Computed values

compound; space group; system; theory; remark; result; experiment
alpha-Si3N4; -; O(N) (site 4 of 4), 1 in every 16 substituted; vdW-DF2; -; "calculated largest spacing between adjacent energy levels near the Fermi level 4.895 eV; calculated E_gap (HOMO-LUMO) 0.000 eV"; undoped Si3N4 (P31c): optical gap = 5.6 eV (powder, diffuse reflectance edge)
SrHfO3; Pnma; (100) surface, 5.8 Å film; r2SCAN; -; ionization energy 5.13 eV; -
C14 Laves phase ZrRe2; -; neutral V(Zr), 36-atom host supercell; r2SCAN; doubtful: the average over energy may be far from the value at the Fermi level itself, and can even change the other way; N(E) within ~0.4 eV of E_F 0.787 states/eV per atom; -
Li3Ga2; R-3m; -; r²SCAN+D3(BJ); -; N(E) within ~0.2 eV of E_F 0.174 states/eV per atom; -
MoNi3; Pmmn; (100) surface, 4.1 Å film; LDA; -; WF 5.34 eV; -
Mg3Cd2Zn3Se8; Cmm2; neutral Mg-on-Cd antisite (site 1 of 2), 32-atom cell; PBE+D3; -; "calculated largest spacing between adjacent energy levels near the Fermi level 1.812 eV; calculated E_gap (HOMO-LUMO) 1.812 eV"; -
TiNbAl4; Amm2; (010) surface, 3.9 Å film; PET-OMat-S (machine-learned potential); -; specific surface energy 1.83 J m⁻²; -
Ni2GeSi; Pmc21; (010) surface, 5.7 Å film; LDA; -; N(E) within ~0.2 eV of E_F 0.639 states/eV per atom; -
Fe2Ni2B3; C2/c; -; PET-OMat-S (machine-learned potential); -; "isotropic shear modulus μ (Hill approximation) 87.81 GPa; isotropic Young's modulus in the Voigt–Reuss–Hill (VRH) scheme 234.3 GPa; VRH Poisson's ratio 0.334"; -
C3 Ge1 Si3 Sn1; P3m1; -; PBEsol; -; N(E) within ~0.4 eV of E_F 0.137 states/eV per atom; -
In; Im-3m; -; LDA; -; volume 25.0 A^3/atom; In (I4/mmm): volume = 25.49 Å³/atom (diffraction)
TaWMo2Se8; P3m1; -; PBE+D3(BJ); -; "a 3.318 Å; c-axis length 25.40 Å"; -
ScSb3Se2Te4; -; Ti substituting for Sb (site 2 of 3) in a sheet, 1 in 6; HSE06; doubtful; electron affinity χ 4.04 eV; -
(100) t-ZrO2 surface; -; d_slab = 5.4 Å; PBEsol; -; electron affinity χ 2.32 eV; ZrO2 (phase not stated): electron affinity = 2.07 eV
Al2 O7 Si2; C2/c; -; PBEsol; -; volume 10.6 A^3/atom; -
M'-YTaO4; -; W(Ta), 1 in every 4 substituted; PBE; -; "cell spin magnetic moment 1 Bohr magnetons; highest spin moment of any atom 0.891 Bohr magnetons"; -